Computed values

formula  symmetry  case  theory  remark  result  experiment
antiperovskite InTi3C  Pm-3m, #221  -  DFT-LDA  -  softest optical mode frequency at q = 0 (negative if unstable) 170.5 cm-1  -
B2 RuZr  -  -  GGA-PBEsol  -  elastic modulus C44 68.26 GPa; VRH Poisson's ratio 0.313; isotropic aggregate V_P 5.755 km/s; polycrystalline shear wave velocity 3.002 km/s; Θ_D (elastic) 389.8 K  -
Cu2BaSe2  I4/mmm, #139  -  r²SCAN  -  crystal density 6.518 g cm⁻³; mean distance to the closest neighbouring atom 2.680 Å; cell parameter a 4.040 Å; length of lattice vector c 13.18 Å; average Se-site bond length (4 nearest neighbors) 2.504 Å  a = 4.04, c = 13.185 Å (diffraction)
K4TeSe  P4/mmm, #123  -  DFT-LDA  -  alloy formation enthalpy from the Fm-3m parent compounds K2Te and K2Se 7.930 meV per atom  -
Nb2TaCN2  P3m1, #156  -  GGA-PBEsol  -  ρ(300 K) 19.0 uOhm cm  -
CdAs2 (cadmium diarsenide)  I4122, #98  1.5 GPa  GGA-PBE  doubtful: the gap is so narrow that the bands may be inverted  m_h* (harmonic average over directions) 0.178 mₑ  CdAs2 (I4122) at ambient pressure: hole mass = 0.346 m_e (in the basal plane, cyclotron resonance)
VHfGe2  P4/mmm, #123  -  r²SCAN  not the ground state; doubtful  VRH shear modulus G 39.28 GPa; modulus of elasticity (Hill average) 105.5 GPa; elastic modulus C11 154.6 GPa; elastic modulus C12 124.0 GPa; elastic modulus C13 42.14 GPa; elastic modulus C33 282.4 GPa  -
Nb2TaHfC4  I-4m2, #119  -  PET-OMAD-S (machine-learned potential)  -  cell volume per atom 11.3 A^3/atom  -
BeWO4 (beryllium tungstate)  F-43m, #216  -  GGA-PBEsol  -  B_0 88 GPa  -
CaSr3  Pm-3m, #221  -  GGA-PBE  doubtful: the average over energy may be far from the value at the Fermi level itself, and can even change the other way  average DOS within approximately ±0.4 eV of the Fermi level 1.243 states/eV per atom  -
α-titanium  -  (0001)-plane biaxial strain: +1.5%  PW91  -  cell volume per atom 17.5 A^3/atom  unstrained Ti (P63/mmc): volume = 17.66 Å³/atom (diffraction)
ZnMgSe2  P3m1, #156  (0001)-plane biaxial strain: +2%  PBEsol+D3  -  calculated bandgap 1.57 eV  -